Simulation summary

Within DFT (LDA), a (100) slab of Y5CS5 [C2/m] (11.5 Å film) is found to have a D(E) averaged from about 0.2 eV below to about 0.2 eV above EF of 0.218 states/eV per atom. RbNa2SbO4 [I-42m] was studied in DFT-HSE06, where its theoretical band gap Eg equals 4.49 eV. A (100) slab of GdRuSi [P4/nmm] (4.2 Å film) was studied in r²SCAN+SOC (remark: doubtful: it includes the strain energy of another functional's geometry), where its surface energy σ equals 1.67 J/m^2. Within DFT-PBEsol, Sc8C4Sb2AsP [Imm2] is found to have a D(E) averaged from about 0.4 eV below to about 0.4 eV above EF of 0.290 states/eV per atom and an enthalpy of mixing ΔH_mix from the P-6m2 end members Sc4C2SbAs and Sc4C2SbP of 2.931 meV/atom. Within AM05, a neutral interstitial lithium atom in Cs4Au2AsBi [Amm2] (32-atom cell) is found to have a theoretical largest gap near EF of 0.606 eV and a theoretical E_LUMO − E_HOMO of 0.000 eV. CdHg3ZnTe5 [Cm] was studied in ωB97X, where its theoretical largest gap near EF equals 4.372 eV and its theoretical E_LUMO − E_HOMO equals 4.372 eV. Within r²SCAN+SOC, Heusler YAu2In [Fm-3m] is found to have a V/N of 20.9 A^3/atom. When it is measured, the volume is 20.47 Å³/atom (diffraction). Within PBE0@PBE, a (001) slab of wolframite-type MgWO4 [P2/c] (4.9 Å film) is found to have an ionization potential of 9.35 eV. Within MACE-MPA-0 (machine-learned potential), Zr3Ir2NiZnAl2 [Amm2] is found to have a K0 of 141 GPa. Within DFT-r2SCAN, bromine on the oxygen site in Zn2SiO4 [I-42d] (1 in 16) is found to have an energy of substitution of 5.50 eV. In2AlAs3 [C222_1] was studied in DFT-PBEsol, where its hole eff. mass (directional harmonic avg.) equals 0.078 m_0, its Hill shear modulus equals 30.52 GPa, its Young's modulus E in the Hill approximation equals 78.45 GPa, its Poisson's ratio νH in the Hill approximation equals 0.285 and its theoretical Vickers hardness (Hv, empirical model) equals 4.609 GPa. Within DFT-HSE06, a (110) slab of Ni2AgCuIn8 [P422] (13.9 Å film) is found to have a D(E) averaged from about 0.2 eV below to about 0.2 eV above EF of 0.387 states/eV per atom.